First-principles data

Al2PbGeI2, substitutional Sn on the Ge site in a sheet, 1 in 4; MACE-MPA-0 (machine-learned potential); ΔE_sub: -0.06 eV
(110)-oriented ordered Mg0.5Zn0.5O surface (space group P4/mmm), 4.2 Å film; HSE03; calculated band-gap energy: 2.54 eV; vs lab value: Mg0.5Zn0.5O (alloy, P63mc): band gap = 4.5 eV (film)
ordered Sb2Se0.5Te2.5, neutral vacant Te site (site 2 of 3) in a sheet, 20-atom cell; PBE (remark: doubtful); electron affinity χ: 4.38 eV
MoFe2B4 (space group Immm); optB86b-vdW (remark: doubtful: it includes the strain energy of another functional's geometry); enthalpy of formation: -0.42 eV/atom
LaY (space group P3m1); PBE; DOS near EF (about ±0.2 eV): 1.569 states/eV per atom; ⟨vF⟩: 2.221 10⁵ m/s; modulus of rigidity (Hill average): 20.22 GPa; Hill-averaged Young's modulus: 50.16 GPa; C11: 60.52 GPa; C12: 22.76 GPa
(100)-oriented Co2NiSi6 surface (space group I4/mmm), 5.6 Å film; r2SCAN (remark: doubtful: the cells may differ in a second way, such as a distortion that only some of them made, so their differences needn't come from the stated change); γ_surf: 1.83 J/m²
(100)-oriented In2AlAs3 surface (space group I-4m2), 6.3 Å film; PBEsol; electron affinity χ: 4.77 eV
GeP (space group C2/m), 2D form, 1 layer; revPBE+D3(BJ) (remark: doubtful: the result may owe much to the strain of another method's geometry); electron affinity χ: 4.08 eV